{"formula": "RbTiO(PO4)", "sg": "Pna21", "xc": "MS2", "formation energy per atom [eV atom⁻¹]": -2.7}
{"formula": "A-type Pr2O3", "sg": "P-3m1", "xc": "DFT-PBEsol", "formation energy per atom [eV atom⁻¹]": -3.4, "measured": "formation enthalpy = -432.5 kcal/mol (hexagonal, 298 K)"}
{"formula": "Zr5Sn3", "sg": "P63/mcm", "xc": "BLYP", "formation energy per atom [eV atom⁻¹]": -0.4, "measured": "formation enthalpy = -569.6 kJ/mol (direct synthesis calorimetry)"}
{"formula": "orthopyroxene-type GeMnO3", "xc": "DFT-HSE06", "formation energy per atom [eV atom⁻¹]": -1.8}
{"formula": "corundum-type O3V2", "sg": "#167", "xc": "optB86b-vdW", "formation energy per atom [eV atom⁻¹]": -2.5, "measured": "formation enthalpy = -1219 kJ/mol, or -2.526 eV/atom (298 K, Kubaschewski thermochemical tables)"}
{"formula": "zincblende BeTe", "xc": "PBE0", "formation energy per atom [eV atom⁻¹]": -0.5}
{"formula": "AuSi3Sr", "sg": "#107", "xc": "SCAN", "formation energy per atom [eV atom⁻¹]": -0.5}
{"formula": "GaPd2Zr", "sg": "#225", "xc": "DFT (LDA)", "formation energy per atom [eV atom⁻¹]": -0.8}
{"formula": "Nb2O6Sn", "sg": "#15", "xc": "HSE06, corrected for spin-orbit coupling", "formation energy per atom [eV atom⁻¹]": -2.4}
{"formula": "Ba4NaO12Sb3", "sg": "#229", "xc": "r2SCAN+D4", "formation energy per atom [eV atom⁻¹]": -2.4}
{"formula": "Nb3Br8", "sg": "R-3m", "xc": "r2SCAN+D3", "formation energy per atom [eV atom⁻¹]": -1.1}
{"formula": "AlCa2O6Ta", "sg": "#14", "xc": "HSEsol", "formation energy per atom [eV atom⁻¹]": -3.3}